GAM predicts that FePSe (space group P21/c) (-1.5% uniaxial strain along [001]) has a calculated bandgap energy of 0.32 eV. DFT-LDA gives CoNiAgCu (space group Pmm2) a calculated bandgap energy of 0.00 eV. evGW0@r2SCAN gives CuInSSe (space group Cc, No. 9) (P1 order with 67% unlike pairs) a calculated bandgap energy of 0.37 eV. Experiment gives CuInSSe (alloy, I-42d) a band gap of 1.2 eV. r2SCAN meta-GGA predicts that Sn2SrZn (space group Cmcm, No. 63) has a calculated bandgap energy of 0.00 eV. DFT-LDA predicts that Co2CuZr3 (space group P4/mmm, No. 123) has a calculated bandgap energy of 0.00 eV. HSE06+D3 gives CCl3F3Si (space group C2/m, No. 12) (+1.6% uniaxial strain along [100]) a calculated bandgap energy of 7.88 eV. r2SCAN meta-GGA predicts that GePbSn2 (space group P-6m2, No. 187) (-0.8% biaxial strain in the (10-10) plane) has a calculated bandgap energy of 0.00 eV. OFR2 gives Bi3Sb (space group Im-3m, No. 229) a calculated bandgap energy of 0.00 eV. HSE06+D3 predicts that HfZrSn2S8 (space group P2/m) (+4.5% shear strain between [100] and [010]) has a calculated bandgap energy of 1.06 eV. HSE06+D3 predicts that S8Ti3Zr (space group P2/m, No. 10) has a calculated bandgap energy of 0.80 eV. r2SCAN meta-GGA predicts that AgPb2As3 (space group Cc) has a calculated bandgap energy of 0.00 eV. DFT-LDA gives Cd3HgS4 (space group Amm2) a calculated bandgap energy of 0.88 eV. WC predicts that N3NbTaV (space group P3m1, No. 156) (+1.5% biaxial strain in the (0001) plane, other dimensions held) has a calculated bandgap energy of 0.00 eV. GW (G0W0@r2SCAN) gives an atomically thin sheet of SeSn2Te a calculated bandgap energy of 1.67 eV. M06-HF gives HNaSe (space group P4/nmm, No. 129) a calculated bandgap energy of 7.95 eV. GLLB-SC predicts that C5H10N2Te2 (space group C2/c, No. 15) (at 6 GPa) has a calculated bandgap energy of 1.61 eV. r2SCAN meta-GGA predicts that AsBN4Si (space group R3, No. 146) has a calculated bandgap energy of 4.39 eV. r2SCAN meta-GGA gives Pb3S2Se (space group P6_3/mmc, No. 194) a calculated bandgap energy of 1.61 eV. HSE06+D3 gives HfSe2 (space group R-3m) (remark: doubtful: two programs disagree under rev-vdW-DF2) a calculated bandgap energy of 1.11 eV. As measured, HfSe2 (CdI2-type layered hexagonal, P-3m1) has a band gap of 1.22 eV (single crystal, 300 K, optical absorption). HSE06 hybrid DFT predicts that AgNiSr2 (space group P6_3/mmc, No. 194) (on the lattice of Sr2NiCu) has a calculated bandgap energy of 0.00 eV. N12-SX predicts that Ga4Al2As3Sb3 (space group P3m1) (+3% biaxial strain in the (0001) plane) has a calculated bandgap energy of 0.27 eV. WC predicts that Ba3HfO9Sc2 (space group P-3m1, No. 164) has a calculated bandgap energy of 0.00 eV. MS2 predicts that KFeO6Br (space group P312) (at 5 GPa) has a calculated bandgap energy of 1.06 eV. HSE06 hybrid DFT predicts that hexagonal B2Nb (+4.5% shear strain between [1-100] and [11-20]) has a calculated bandgap energy of 0.00 eV. In experiments on unstrained B2Nb (P6/mmm), the band gap is 0 eV (a metal, no gap). GLLB-SC predicts that cotunnite-type CdF2 has a calculated bandgap energy of 6.03 eV. Experiment gives CdF2 (cubic fluorite, Fm-3m) a band gap of 8.0 eV. HSEsol gives Co3Fe8MnPd4 (space group P4mm, No. 99) a calculated bandgap energy of 0.00 eV. HSE06 hybrid DFT gives AlCa2LiSe4 (space group I-4, No. 82) a calculated bandgap energy of 3.82 eV. optB88-vdW predicts that InBiSe2 (space group Cm) has a calculated bandgap energy of 0.00 eV. DFT-LDA predicts that Cd3Hg2S5 (space group Imm2, No. 44) (+1.5% biaxial strain in the (001) plane) has a calculated bandgap energy of 0.24 eV. HSE06+D3 predicts that In3SSe2 (space group P3m1, No. 156) (at 3 GPa) has a calculated bandgap energy of 1.37 eV. HSE06 hybrid DFT predicts that AsIrTe (space group Pmn2_1, No. 31) has a calculated bandgap energy of 0.63 eV. HSE12s predicts that Au2GaSn2 (space group Cmc2_1, No. 36) (+1.2% uniaxial strain along [010]) has a calculated bandgap energy of 0.00 eV.